DFT results

When WCrN2 (P3m1) is calculated with DFT (LDA) (remark: doubtful), the calculated band gap is 0.00 eV.

When Li6WO6 (R-3) is calculated with HSE06@PBE, the calculated band gap is 5.06 eV.

When KScF4 (I-4m2) is calculated with DFT-r2SCAN, the calculated band gap is 6.46 eV.

When ReMoSe4 (P-6m2) is calculated with DFT (LDA), the calculated band gap is 0.00 eV.

When MoSn2S6 (R-3) (-1.5% uniaxial deformation along [0001]) is calculated with PBE+rVV10L, the calculated band gap is 0.00 eV.

When Ag6InSn (P4/mmm) (-4.5% biaxial (001) strain at constant perpendicular cell length) is calculated with DFT-PBEsol, the calculated band gap is 0.00 eV.

Measurements on unstrained Al4C3 (R-3m) find a band gap of 2.3 eV (single crystal, optical absorption). We ran DFT-HSE06 on rhombohedral Al4C3 (+3% biaxial (0001) strain at constant perpendicular cell length) and found that its calculated band gap is 2.12 eV.

We ran DFT (LDA) on a 2D form of SnSb2Te4 (both in-plane lattice constants changed by +3%) and found that its calculated band gap is 0.32 eV.